Compound	Space group	Case	Functional	Result	measured
AlN (aluminum nitride)	-	at the lattice parameters of GaN	PET-OMAD-S (machine-learned potential)	elastic constant C44 101.3 GPa; Poisson's ratio (Hill average) 0.183; longitudinal speed of sound in a polycrystal 9.858 km/s; transverse speed of sound in a polycrystal 6.138 km/s; elastic Debye temperature 895.2 K	unstrained AlN (P63mc): Poisson's ratio = 0.25 (ceramic, hot-pressed), longitudinal speed of sound = 10.4 km/s, transverse speed of sound = 6.4 km/s (from the single-crystal elastic constants); unstrained AlN (hexagonal, P63mc): Debye temperature = 950 K (from elastic constants, from polycrystalline elastic constants); unstrained AlN (wurtzite, P63mc): C44 = 125 GPa (298 K)
TiHfNbN3	#156	-	PET-OMat-S (machine-learned potential)	elastic constant C44 173.7 GPa; Poisson's ratio (Hill average) 0.293; longitudinal speed of sound in a polycrystal 6.846 km/s; transverse speed of sound in a polycrystal 3.705 km/s; elastic Debye temperature 556.7 K	-
Ca2WTeO8	I-4	-	SevenNet-0 (machine-learned potential)	elastic constant C44 18.00 GPa; Poisson's ratio (Hill average) 0.364; longitudinal speed of sound in a polycrystal 4.283 km/s; transverse speed of sound in a polycrystal 1.982 km/s; elastic Debye temperature 278.0 K	-
Mg2Hg2S3Se	R3m	-	MACE-MPA-0 (machine-learned potential)	elastic constant C44 13.72 GPa; Poisson's ratio (Hill average) 0.351; longitudinal speed of sound in a polycrystal 3.807 km/s; transverse speed of sound in a polycrystal 1.822 km/s; elastic Debye temperature 205.6 K	-
MgGeN2 (magnesium germanium nitride)	#156	-	LDA	elastic constant C44 59.99 GPa; Poisson's ratio (Hill average) 0.270; longitudinal speed of sound in a polycrystal 7.486 km/s; transverse speed of sound in a polycrystal 4.204 km/s; elastic Debye temperature 613.8 K	-
NaYBi6	#123	-	PET-OMAD-S (machine-learned potential)	elastic constant C44 21.18 GPa	-
ZrNb2MoN4	#164	-	PET-OMAD-S (machine-learned potential)	elastic constant C44 180.4 GPa; Poisson's ratio (Hill average) 0.263; longitudinal speed of sound in a polycrystal 7.863 km/s; transverse speed of sound in a polycrystal 4.457 km/s; elastic Debye temperature 668.1 K	-
MgB2HfO6	#148	-	MACE-MPA-0 (machine-learned potential)	elastic constant C44 59.96 GPa; Poisson's ratio (Hill average) 0.255; longitudinal speed of sound in a polycrystal 6.684 km/s; transverse speed of sound in a polycrystal 3.831 km/s; elastic Debye temperature 586.8 K	-
Cs4RhPtF12	#164	-	PBE	elastic constant C44 4.79 GPa; largest spin moment on one atom 0.545 μB	-
Cd2SeTe	R3m	-	PBE	elastic constant C44 11.80 GPa; Poisson's ratio (Hill average) 0.341; longitudinal speed of sound in a polycrystal 3.258 km/s; transverse speed of sound in a polycrystal 1.601 km/s; elastic Debye temperature 166.2 K	-
FeCo2Mn	#99	-	SevenNet-0 (machine-learned potential)	elastic constant C44 167.3 GPa; Poisson's ratio (Hill average) 0.380; longitudinal speed of sound in a polycrystal 7.552 km/s; transverse speed of sound in a polycrystal 3.325 km/s; elastic Debye temperature 511.7 K	-
ordered Sn1.5Si1.5P4	#174	-	PET-OMat-S (machine-learned potential)	elastic constant C44 22.95 GPa	-